Simulation summary

When LaNi4As2 (space group R-3m) is calculated with DFT-r2SCAN, the reflectance (450 nm) is 45 %, the reflectance (550 nm) is 48 %, the reflectance (633 nm) is 45 % and the reflectance (650 nm) is 45 %. We ran DFT-r2SCAN on full-Heusler Ni2NbSn and found that its volume is 14.5 Å³/atom. Measurements on it find a volume of 14.74 Å³/atom (diffraction). When Ba2GaAl3 (space group Pmm2) is calculated with DFT-r2SCAN, the electrons per atom (filled shells, Ba 5p) is 6.0, the band centre from the Fermi level (filled shells, Ba 5p) is -13.81 eV, the electrons per atom (filled shells, Ga 4s) is 1.2, the band centre from the Fermi level (filled shells, Ga 4s) is -6.34 eV, the electrons per atom (filled shells, Ga 4p) is 2.7 and the band centre from the Fermi level (filled shells, Ga 4p) is -1.86 eV. When the Fe-Ni-Pt compound Fe2NiPt8 (space group C2/m) is calculated with DFT-r2SCAN, the states at Fermi level with spin-orbit coupling is 0.72 per eV per atom and the cohesive energy with spin-orbit coupling is 5.19 eV/atom. We ran r2SCAN+rVV10 on francium indium bromide (FrIn3Br8) (space group P-3m1) and found that its electron mass (in the ab plane) is 0.32 m_e and its electron mass (along c) is 1.5 m_e. We ran DFT-r2SCAN on the Sr-Cu-Zn-Ga compound SrCuZnGa2 (space group I-4m2) and found that its volume is 19.5 Å³/atom. We ran r2SCAN+rVV10 on BiTeI (space group P63mc) and found that its electron density of states mass is 0.42 m_e, its effective density of conduction states at 300 K is 6.9e+18 per cm³, its distance to the next conduction band is 0.15 eV, its hole mass is 0.89 m_e, its hole density of states mass is 1.9 m_e and its effective density of valence states at 300 K is 6.6e+19 per cm³. When Te3Br (space group P-1) is calculated with r2SCAN+SOC, the valence spin splitting is 0.00 meV, the valence spin splitting coefficient α is 0.00 eV Å, the conduction spin splitting is 0.00 meV and the conduction spin splitting coefficient α is 0.00 eV Å. We ran DFT-r2SCAN on Sc3PdSn3 (space group C2/m) and found that its interband ε2 (3 eV) is 12 and its interband ε2 (5 eV) is 10. We ran DFT-r2SCAN on lead actinium oxide (Pb2Ac2O7) (space group Fd-3m) and found that its electron density of states mass is 0.28 m_e, its effective density of conduction states at 300 K is 3.7e+18 per cm³, its distance to the next conduction band is 2.70 eV, its hole mass is 2.1 m_e, its hole density of states mass is 4.8 m_e and its effective density of valence states at 300 K is 2.6e+20 per cm³. When the Pd-Pt-Ga compound Pd3Pt2Ga2 (space group C2/m) is calculated with DFT-r2SCAN, the elastic constant (C46) is 17.0 GPa. When thortveitite (scandium pyrosilicate) (space group C2/m) is calculated with DFT-r2SCAN, the electron density of states mass is 2.1 m_e, the effective density of conduction states at 300 K is 7.6e+19 per cm³, the distance to the next conduction band is 0.56 eV, the hole mass is 3.9 m_e, the hole density of states mass is 6.0 m_e and the effective density of valence states at 300 K is 3.7e+20 per cm³. We ran DFT-r2SCAN on niobium gold carbide (Nb3AuC2) (space group P6_3/mmc) and found that its permittivity at 633 nm (ε1) is -7.4 and its permittivity at 633 nm (ε2) is 22. We ran DFT-r2SCAN on the Ba-Sr-In-Sn compound BaSrIn2Sn2 (space group P6_3/mmc) and found that its quadrupole coupling size (Sr) is 11.2 MHz, its highest NQR line (Sr) is 1.87 MHz, its field gradient Vzz (In) is 6.01 ×10²¹ V/m², its field gradient's asymmetry (In) is 0.00, its quadrupole coupling size (In) is 112 MHz and its highest NQR line (In) is 18.7 MHz. When sodium plutonium vanadium bromide (NaPuVBr6) (space group P-31c) is calculated with r2SCAN+U+rVV10, the sizes of spin moments (with spin-orbit coupling, Pu) is 4.65 μB, the sizes of spin moments (with spin-orbit coupling, V) is 2.58 μB and the net spin moment (with spin-orbit coupling) is 7.86 μB per formula unit. We ran DFT-r2SCAN on the Mn-Ru-Ir compound Mn3RuIr12 (space group P4/mmm) and found that its states at the Fermi level per eV per atom of its element (Mn 3d) is 0.51, its states at the Fermi level per eV per atom of its element (Ru 4d) is 0.78 and its states at the Fermi level per eV per atom of its element (Ir 5d) is 0.79. We ran DFT-r2SCAN on chromium aluminum boride (CrAlB4) (space group Immm) and found that its interband ε2 (0.5 eV) is 34, its interband ε2 (0.75 eV) is 28, its interband ε2 (1 eV) is 26, its interband ε2 (1.25 eV) is 21, its interband ε2 (1.5 eV) is 16 and its interband ε2 (2 eV) is 12. When RbScGeBr6 (space group P312) is calculated with r2SCAN+rVV10, the electrons per atom (filled shells, Br 4p) is 5.4 and the band centre from the valence band top (filled shells, Br 4p) is -2.05 eV. When Cs4La3CeTe8 (space group R-3m) is calculated with r2SCAN+rVV10, the energy of formation is -1.74 eV/atom. We ran DFT-r2SCAN on the Nb-Ni-Al compound Nb2Ni9Al (space group P4/mmm) and found that its colour CIELAB (L*) is 83, its colour CIELAB (a*) is 0.00, its colour CIELAB (b*) is 0.00 and its colour CIELAB (C*) is 1. We ran r2SCAN+U on HfVO4 (space group I41md) and found that its volume is 11.2 Å³/atom. We ran DFT-r2SCAN on cobalt platinum sulfide (Co2PtS4) (space group Fd-3m) and found that its interband ε2 (3 eV) is 10 and its interband ε2 (5 eV) is 4.6. When Sc2AuSi3 (space group Fmmm) is calculated with DFT-r2SCAN, the electrons per atom (filled shells, Sc 3d) is 2.0, the band centre from the Fermi level (filled shells, Sc 3d) is -2.28 eV, the electrons per atom (filled shells, Au 5d) is 9.5, the band centre from the Fermi level (filled shells, Au 5d) is -6.48 eV, the electrons per atom (filled shells, Si 3p) is 3.2 and the band centre from the Fermi level (filled shells, Si 3p) is -4.38 eV. We ran DFT-r2SCAN on Y5Cu2Al (space group I4/mcm) and found that its shear modulus is 14.3 GPa, its Young's modulus is 39.7 GPa, its Poisson ratio is 0.38, its density is 4.98 g/cm³, its hydrostatic bulk modulus is 56.6 GPa and its universal anisotropy index is 0.73.